DFT results

formula & symmetry & case & theory & remark & computed band gap [eV] & experiment \\
\hline
NaBeAs & P63/mmc & - & HSE12s & - & 1.97 & - \\
Ag2SI4 & I4/m, #87 & - & HSE & - & 2.28 & - \\
scheelite LuVO4 & - & - & HSE & - & 4.18 & LuVO4 (I41/amd): band gap 3.87 eV (luminescence excitation spectra) \\
NbIrCo & P63/mmc, #194 & under 12 GPa pressure & HSE & - & 0.00 & - \\
HfS2 & R-3m & -1% uniaxial strain along [0001] & HSE06+D3 & - & 1.83 & unstrained HfS2 (phase not stated): band gap 1.96 eV (single crystal, 298 K, indirect, E perpendicular to c, optical transmission) \\
SnSi9 & Imm2, #44 & - & HSE & doubtful & 0.73 & - \\
SnCl2 & P21/m, #11 & - & HSE & - & 3.84 & SnCl2 (Pnma): band gap 3.9 eV (300 K, diffuse reflectance) \\
MgScAg4 & F-43m & - & r2SCAN-L & - & 0.00 & - \\